BaSb2O6 (P-31m): calculated and measured properties

Lattice constant a
- calculated, HSE06 hybrid DFT: 5.319 Å
- calculated, r2SCAN meta-GGA: 5.322 Å
- calculated, DFT (PBE): 5.39 Å
- calculated, DFT (PBEsol): 5.335 Å
- expt.: 5.304 Å (294 K, diffraction)
- expt.: 5.3 Å (PbSb2O6 type)

Lattice constant c
- calculated, DFT (PBE): 5.841 Å
- calculated, HSE06 hybrid DFT: 5.802 Å
- calculated, r2SCAN meta-GGA: 5.802 Å
- calculated, DFT (PBEsol): 5.75 Å
- expt.: 5.76 Å (294 K, diffraction)
- expt.: 5.76 Å (lower of two quoted experimental values)
- expt.: 5.75 Å (PbSb2O6 type)

Volume
- calculated, RPBE: 17.24 Å³/atom
- calculated, DFT (PBE): 16.33 Å³/atom
- calculated, DFT (PBEsol): 15.75 Å³/atom
- calculated, PW91: 16.72 Å³/atom
- calculated, DFT-LDA: 15.64 Å³/atom
- calculated, SevenNet-0 (machine-learned potential): 16.37 Å³/atom
- calculated, PET-OMat-S (machine-learned potential): 16.41 Å³/atom
- calculated, HSE06 hybrid DFT: 15.77 Å³/atom
- calculated, LAK: 15.97 Å³/atom
- calculated, r2SCANh: 15.7 Å³/atom
- calculated, TM: 15.8 Å³/atom
- calculated, MACE-MPA-0 (machine-learned potential): 16.44 Å³/atom
- calculated, r2SCAN meta-GGA: 15.83 Å³/atom
- calculated, PBE0: 15.76 Å³/atom
- expt.: 15.59 Å³/atom (294 K, diffraction)